DFT results

## BaNb2O6 (barium metaniobate) (C2/m)
HISS+SOC results
electron effective mass: 1.04 electron masses

## Ge3 Ni4 Sn5 (P-43m), +1.6% uniaxial deformation along [001]
HISS results
energy relative to the unstrained cell: 1.985 meV/atom
uniaxial stress, positive in tension: 2.218 GPa

## SrNiSnGe2 (I4mm)
r2SCAN+rVV10 results
calculated band gap: 0.0 eV

## Al4 Hg1 In3 Zn4 (I4mm)
DFT-PBEsol results
elastic Debye temperature: 233.4 K

## Ca2 La4 N1 O1 Pb2 (I4/mmm)
DFT-HSE06 results
remark: without LO-TO splitting
highest zone-center phonon: 339 cm⁻¹

## GeS (germanium monosulfide) (P3m1), +2% (0001) biaxial strain
rev-vdW-DF2 results
volume: 24 Å³ per atom
measured: unstrained GeS (Pnma): volume 20.48 Å³/atom (diffraction)

## ZnCN2 (R-3m)
DFT-PBEsol results
lattice constant a: 3.221 Å
lattice constant c: 14.00 Å
density: 4.176 g/cm³
mean distance to the nearest neighbour: 1.465 Å
shortest distance from C to its first shell of neighbours: 1.233 Å
longest distance from C to its first shell of neighbours: 1.233 Å

## Mn3 Nb2 Sc1 (P4/mmm)
HSE12s results
remark: doubtful: the run may have ended in a false, metastable or unconverged electronic or spin state
magnetic moment: 0.6 μB per atom

## HfTiCoNi (Amm2)
DFT-r2SCAN results
density: 9.809 g/cm³
mean distance to the nearest neighbour: 2.563 Å
lattice constant a: 4.036 Å
lattice constant b: 3.017 Å
lattice constant c: 9.564 Å
mean distance from the Ti site to its 7 nearest neighbours: 2.587 Å

## Mo1 N2 Zr1 (P-6m2)
DFT (LDA) results
density of states within about 0.2 eV of the Fermi level: 0.547 states/eV per atom
mean Fermi velocity: 2.652 10⁵ m/s

## Cl6 Fr2 Mn1 (Fm-3m)
DFT-PBEsol results
Poisson's ratio (Hill average): 0.282
longitudinal speed of sound in a polycrystal: 2.084 km/s
transverse speed of sound in a polycrystal: 1.148 km/s
elastic Debye temperature: 122.2 K

## C4 Nb2 Si1 Ti1 (P3m1)
DFT-HSE06 results
lowest optical phonon at the zone centre (negative if imaginary): 85.12 cm⁻¹

## Ag2 Al1 B1 Se2 Te2 (C2)
DFT (LDA) results
remark: doubtful
hole mass (harmonic mean over directions): 0.646 m_e

## Mn7 Pd1 (Fm-3m), -2% (001) biaxial strain
SevenNet-l3i5 (machine-learned potential) results
volume: 11 Å³ per atom

## Ag1 Lu2 O2 (I4/mmm)
MACE-MPA-0 (machine-learned potential) results
highest zone-centre vibration of the computed cell: 530.4 cm⁻¹

## CrAs2 (chromium diarsenide) (C2/m), +1.5% uniaxial deformation along [001]
DFT-r2SCAN results
volume: 15 Å³ per atom